Calculated properties

1. WMoS4 (P-6m2), +3% biaxial strain in the (0001) plane, other dimensions held: GW (G0W0 from LDA) theoretical band gap Eg 0.9 eV [expt.: unstrained WMoS4 (alloy, P63/mmc): band gap 1.4 eV (photoluminescence at ambient conditions)]
2. GaN3Sc2 (I4/mmm, no. 139): PBE0 theoretical band gap Eg 2.3 eV
3. ZrNbRu2Si2 (Pm), at 4 GPa: DFT-r2SCAN theoretical band gap Eg 0.0 eV
4. LaYO3 (P3m1), +3% uniaxial strain along [11-20]: revPBE theoretical band gap Eg 4.1 eV
5. H4O3Sr (Pmc2_1, no. 26), (100)-plane biaxial strain: +1.6%: HSE06@PBE theoretical band gap Eg 6.2 eV
6. MnRuCo2Pb2 (P-3m1), -0.75% uniaxial strain along [1-100]: DFT-PBEsol theoretical band gap Eg 0.0 eV
7. HfZr2S6 (P-3m1), +0.75% shear strain between [1-100] and [11-20]: HSE06@PBE theoretical band gap Eg 1.8 eV
8. wurtzite GaN: DFT-PBE theoretical band gap Eg 2.0 eV [expt.: band gap 3.39 eV (wurtzite, 298 K)]
9. Ge3SSeTe (P3m1, no. 156), biaxially strained by -2.25% in the (11-20) plane, cell otherwise fixed: DFT-PBE (remark: doubtful: the k-points may have missed a band edge, or a crossing of bands) theoretical band gap Eg 0.3 eV
10. MoTaW2 (Cmm2, no. 35): DFT-PBEsol theoretical band gap Eg 0.0 eV
11. O2Si (I4_1/amd, no. 141): DFT-r2SCAN theoretical band gap Eg 7.0 eV [expt.: O2Si (phase not stated): band gap 9.0 eV (indirect)]
12. ordered MoS0.5Se1.5, freestanding sheet, uniaxial Δa/a0 = +1.5%, with a the shortest lattice vector: DFT-PBEsol theoretical band gap Eg 1.5 eV
13. AuMg2Ni (P4/mmm, no. 123), (110)-plane biaxial strain: -1%: DFT-PBE theoretical band gap Eg 0.0 eV
14. ZnSe (P4/nmm), -1.5% biaxial strain in the (001) plane: HSE06+D3(BJ) theoretical band gap Eg 2.6 eV [expt.: unstrained ZnSe (F-43m): band gap 2.69 eV]
15. cubic BaO3Ti: DFT-PBE theoretical band gap Eg 1.8 eV [expt.: band gap 3.41 eV (thermal gap from high-temperature equilibrium conductivity (above 600 C), conductivity minimum vs PO2)]
16. Y6InAlN8 (C2/m), +1.5% uniaxial strain along [100]: DFT-PBEsol theoretical band gap Eg 0.7 eV
17. InN5Sc2Y2 (C2/m, no. 12): HSE03 theoretical band gap Eg 1.6 eV
18. Ni5S8 (C2/m, no. 12): DFT-PBEsol theoretical band gap Eg 0.0 eV
19. O6PbTiY2 (R32, no. 155): optB88-vdW theoretical band gap Eg 1.4 eV
20. O2SnZn (P4mm, no. 99): LDA+U theoretical band gap Eg 1.4 eV
21. 4H-CGe: HSE06@PBE theoretical band gap Eg 3.0 eV
22. AlF6LiMg (P-31c, no. 163): B3LYP theoretical band gap Eg 10.2 eV
23. O6PbSnSrZr (Pm, no. 6): PW91 theoretical band gap Eg 2.4 eV
24. RbBiZr2O6 (P4/mmm): DFT-r2SCAN theoretical band gap Eg 2.4 eV